Computed values

Sr2AlSbO6 [Fm-3m] by r2SCAN => density 5.94 g/cm³, energy above competing phases -28 meV/atom, cohesive energy 5.46 eV/atom
Pt2CaSi [R-3m] by r2SCAN => density 9.67 g/cm³, cohesive energy 5.41 eV/atom, states at Fermi level 0.47 per eV per atom
CoB2O3F2 [Cmc2_1] by r2SCAN+U+rVV10 => density 3.59 g/cm³, energy above competing phases 10 meV/atom
MnLaN2 [Pmmn] by r2SCAN => density 6.86 g/cm³, energy above competing phases -43 meV/atom, cohesive energy 5.33 eV/atom
LiH [Fm-3m] by r2SCAN => density 0.82 g/cm³, cohesive energy 2.42 eV/atom [lab value: density = 0.77 g/cm³ (rock-salt), cohesive energy = 2.49 eV per atom (with the zero-point energy taken out)]
CdBiO2I [I4mm] by r2SCAN => density 7.64 g/cm³, cohesive energy 3.18 eV/atom
CoO(OH) [Pmn21], no spin by r2SCAN => density 5.60 g/cm³, cohesive energy 4.42 eV/atom [lab value: CoO(OH) (heterogenite, R-3m): density = 4.931 g/cm³ (calculated from X-ray cell)]
Fe2Pr5B6 [R-3m] by PBE => density 6.75 g/cm³, energy above competing phases 0 meV/atom, states at Fermi level 0.61 per eV per atom
GaTlF4 [P4/mbm] by PBEsol => density 6.58 g/cm³
GaBr [Pnma] by r2SCAN+rVV10 => density 4.69 g/cm³, cohesive energy 2.78 eV/atom
BeCo3TaB [P6/mmm] by r2SCAN => density 10.36 g/cm³, energy above competing phases 136 meV/atom, cohesive energy 5.58 eV/atom, states at Fermi level 0.52 per eV per atom
Fe2NaO4 [P2/m] by r2SCAN => density 4.10 g/cm³, energy above competing phases 50 meV/atom, cohesive energy 4.71 eV/atom